Computed values

1. AlCd2 [I4/mmm], on the lattice of AlAu2: PBE (remark: without LO-TO splitting) highest Γ-point phonon frequency 255 1/cm
2. MgCuAl4O8 [F-43m], -2% uniaxial strain along [001]: MACE-MPA-0 (machine-learned potential) strain energy 1.770 meV/atom, applied uniaxial stress (σ > 0 for tension) -2.832 GPa
3. LuIn2Ga [P4/mmm]: SevenNet-0 (machine-learned potential) lowest ω_opt(Γ) (< 0 if imaginary) 55.53 1/cm
4. ordered Ge0.5Sn0.5O [P4mm], on the lattice of CdSnO2: GW (G₀W₀@PBE) calculated band-gap energy 2.0 eV
5. TiO2 (titanium dioxide) [P2_1/c], on the lattice of HfO2: PBE (remark: doubtful: a control may not isolate what it is meant to, or may not be quite as described) calculated band-gap energy 2.6 eV [lab value: unstrained TiO2 (phase not stated): band gap = 3.05 eV (at T above 800 K)]
6. KMgH3 (potassium magnesium hydride) [Pm-3m]: r²SCAN V/N 13 A^3/atom [lab value: volume = 13.04 Å³/atom (diffraction)]
7. Janus SnSSe, +1% biaxial strain in the (0001) plane: PBE+D3(BJ) effective mass of electrons 0.31 m₀
8. zinc-blende nickel oxide [F-43m]: MACE-MPA-0 (machine-learned potential) V/N 12 A^3/atom [lab value: NiO (Fm-3m): volume = 9.11 Å³/atom (diffraction)]
9. MnAl (manganese aluminum) [Pm-3m]: RPBE (remark: not the ground state; doubtful) density of states within about 0.4 eV of the Fermi energy 1.568 states/eV per atom
10. Li3Fe3NbO8 [R-3m], -0.75% uniaxial strain along [0001]: PBE total magnetic moment per atom 0.9 μB/atom
11. Sc3Zn2CdGa3O12 [Cm]: PBE calculated direct band gap 2.256 eV
12. FeCoPtPd [Pmmm]: PBEsol total magnetic moment per atom 1.4 μB/atom
13. InSc2BN4 [Cm]: SevenNet-0 (machine-learned potential) bulk modulus B 72 GPa
14. FeCoSi4 [R-3m], -2.4% biaxial strain in the (0001) plane: PBEsol density of states within about 0.2 eV of the Fermi energy 0.586 states/eV per atom, average in-plane stress (tensile positive) -5.704 GPa
15. Al3B3N5As [P3m1], on the lattice of Ga3B3N5As: rev-vdW-DF2 average nearest-neighbor distance 1.738 angstrom, d_avg (Al site to first-shell neighbours) 1.823 angstrom
16. ScSbSeTe2 [R3m]: PBE+D3(BJ) (remark: without LO-TO splitting) highest Γ-point phonon frequency 243 1/cm
17. SnCd3Se3Te [P4mm]: PET-OMAD-S (machine-learned potential) (remark: doubtful: it includes the strain energy of another functional's geometry) formation energy -0.4 eV per atom
18. CaMgTe4 [P2_1/c]: PET-OMAD-S (machine-learned potential) V/N 31 A^3/atom
19. rock-salt yttrium monoselenide [Fm-3m], +2.4% biaxial strain in the (001) plane: MACE-MPA-0 (machine-learned potential) V/N 25 A^3/atom [lab value: unstrained YSe (Fm-3m): volume = 23.19 Å³/atom (diffraction)]
20. CrMoN2 [R-3m]: LAK (remark: not the ground state) density of states within about 0.2 eV of the Fermi energy 0.411 states/eV per atom, ⟨vF⟩ 4.924 10⁵ m/s, near-EF spin polarization 26.40 %, highest spin moment of any atom 2.778 μB
21. BeSO4 [I-4], at 4 GPa: HSE06@PBE calculated direct band gap 9.586 eV
22. WReCo2P2 [Pmn2_1]: rSCAN calculated band-gap energy 0.0 eV
23. Tl2Ga2SbBi3 [Pm], -3.6% biaxial strain in the (001) plane, other dimensions held: PBEsol density of states within about 0.2 eV of the Fermi energy 0.445 states/eV per atom, average in-plane stress (tensile positive) -4.508 GPa
24. CsNiFeAs2 [I-4m2]: PBE density of states within about 0.2 eV of the Fermi energy 0.521 states/eV per atom
25. BaPbF6 (barium hexafluoroplumbate) [R-3m]: WC calculated band-gap energy 3.0 eV
26. Ti2Co21B6 [Fm-3m]: PBE density of states within about 0.4 eV of the Fermi energy 1.057 states/eV per atom, near-EF spin polarization -45.54 %, highest spin moment of any atom 1.638 μB
27. TaRuRhCo [Pmmm], at 2.5 GPa: PBE first-shell Ta bond distance (max.) 2.706 angstrom, volume strain εV -0.933 %
28. CaTa2V2O11 [R-3m]: r²SCAN total magnetic moment per atom 0.0 μB/atom
29. ordered Hg0.5Zn0.5S0.5Se0.5 [R3m]: RPBE V/N 26 A^3/atom
30. CaAl2Si2-type BaMg2As2 [P-3m1]: PBE GH 33.01 GPa, aggregate Young's modulus Y (VRH) 79.62 GPa, elastic modulus C11 86.69 GPa, elastic modulus C12 24.24 GPa, elastic modulus C13 24.09 GPa
31. RuCoNiAl6 [Imm2]: PW91 density of states within about 0.2 eV of the Fermi energy 0.552 states/eV per atom
32. ordered Sn0.5Si0.5O2 [Pc], -2% biaxial strain in the (001) plane: HSE06@PBE calculated direct band gap 4.603 eV